First-principles data

PbLaMgOsO₆ [R3, #146]
functional: DFT (r2SCAN)
net magnetization: 0.00 μB/atom

Dy₃Te₂S₃ [C2/m, #12]
functional: PBEsol, harmonic
lowest Γ-point optical phonon frequency (PBEsol, negative if imaginary): 41 cm-1
highest Γ-point phonon frequency without LO-TO splitting (PBEsol): 317 cm-1
lowest cell-doubling zone-boundary phonon frequency from PBEsol (imaginary frequencies given as negative): 30 cm-1
PBEsol frequency of the most unstable phonon mode (negative, or 0 if no mode is unstable): 0 cm-1
maximum lattice vibrational frequency at the PBEsol level: 326 cm-1
mean vibrational frequency calculated with the PBEsol functional: 152 cm-1

LuCu₅S₄ [P2₁/m, #11]
functional: DFT (r2SCAN)
net magnetization: 0.00 μB/atom

CsCuO2 [Cmcm]
functional: hybrid DFT (HSE06)
V/N: 22.1 Å3/atom
experimental value: volume = 21.59 Å³/atom (diffraction)

K9V2P4F5 [Fmm2]
functional: DFT (r2SCAN)
V/N: 25.5 Å3/atom

Rb2MnF4 [I4/mmm]
functional: r2SCAN+U fit to orders
magnon bandwidth from energy mapping: 8 meV
Weiss temperature θ from a fit to spin-configuration energies: -84 K
magnon velocity from energy mapping: 3.8 km/s
mean-field Néel temperature T_N from energy mapping: 81 K

HfTaTeI₇ [P1̄, #2]
functional: r2SCAN+D4
net magnetization: 0.00 μB/atom

AgBiTe₂ [P3m1, #156]
functional: DFT (PBEsol)
calculated E_g: 0.44 eV
experimental value: AgBiTe2 (rocksalt (B1), Fm-3m): band gap = 0.3 eV

TiVNi₂Si₂ [Pmn2₁, #31]
functional: hybrid DFT (HSE06)
calculated E_g: 0.00 eV

BaSnSe2S [Pnma]
functional: hybrid DFT (HSE06)
calculated E_g: 1.11 eV

Cr₂Ti₃Nb₂O₁₃ [P2/m, #10]
functional: r2SCAN+U
V/N: 11.9 Å3/atom

MgSe₂ [Pnnm, #58]
functional: r2SCAN+rVV10
formation energy: -0.96 eV atom⁻¹

Rb2PdClF3 [P1]
functional: DFT (r2SCAN)
formation energy: -2.15 eV atom⁻¹

Mo₃Se₂I₂ [R3, #146]
functional: hybrid DFT (HSE06)
calculated smallest valence-to-conduction band separation at the same k-point: 2.06 eV

spinel Ni₃O₄
functional: r2SCAN+U
maximum local magnetic moment: 1.85 Bohr magnetons
magnetization: 0.00 T
unsigned degree of spin polarisation at E_F: 100 %
energy gain of the FM state over the most stable alternative spin configuration: -62 meV per magnetic atom

LuBiF6 [P21/m]
functional: hybrid DFT (HSE06)
calculated smallest valence-to-conduction band separation at the same k-point: 6.90 eV